Simulation summary

PBEsol run on monoclinic KPb2Cl5 (No. 14) (remark: it relaxed far from the starting structure) finished: highest Γ phonon frequency (with NAC) = 223 cm-1
r²SCAN0 run on alpha-TiAu finished: volume per atom = 16.6 Å3/atom [experiment: TiAu (Pm-3m): volume = 17.23 Å³/atom (diffraction)]
PBEsol run on orthorhombic Tb4GaSbS9 (No. 41) finished: volume per atom = 21.3 Å3/atom [experiment: volume = 21.94 Å³/atom (293 K, diffraction)]
LAK run on perovskite RbCoF3 finished: volume per atom = 14.1 Å3/atom